compound  symmetry  system  method  remark  calculated band-gap energy [eV]  experiment
MoSSe  Pmmn, no. 59  2D form, 4 ML  HSE06+D3  -  1.6  MoSSe (Janus 1H monolayer, P3m1): optical gap = 1.75 eV (monolayer, 77 K, photoluminescence)
Ti3MoN2  C2/m  (110) surface, 11.3 Å film  HSEsol  -  0.0  -
W3Cr  Fm-3m, no. 225  (110) slab, 6.5 Å thin film  PBEsol  -  0.0  -
FeIr2Rh  I-4m2, no. 119  (100) slab, 5.6 Å thin film  optB88-vdW  -  0.0  -
1T-PtS2  P-3m1, no. 164  -  HLE17  -  0.3  band gap = 0.95 eV (layer-type structure)
HfGeO4  I41/amd, no. 141  (110) slab, 11.8 Å thin film  TASK  -  5.4  -
Nb2FeGa3  P63/mmc, no. 194  -  HSE06  -  0.0  -
MnCo5Zn2  I4/mmm, no. 139  -  PBEsol  -  0.0  -
Li2AgAsS4  I-42m, no. 121  (100) slab, 8.3 Å thin film  r2SCAN  -  1.1  -
TaCo3Al2  P4/mmm  -  HSE12s  -  0.0  -
Cs2RbKCd4P4  C2/m  -  N12-SX  -  1.1  -
B19 TiPt  Pmma  -  HSE06  -  0.0  -
Pd3Ag2Sn  Cmmm, no. 65  -  MGGAC  -  0.0  -
V2Ni3  Cmcm, no. 63  (001) slab, 4.1 Å thin film  PBEsol+DMFT  -  0.0  -
Mn2Fe4CoPd5  Pmm2  -  HSE03  not the ground state  0.0  -
La8PtAu2  C2/m, no. 12  (110) slab, 10.0 Å thin film  r2SCAN+D3(BJ)  -  0.0  -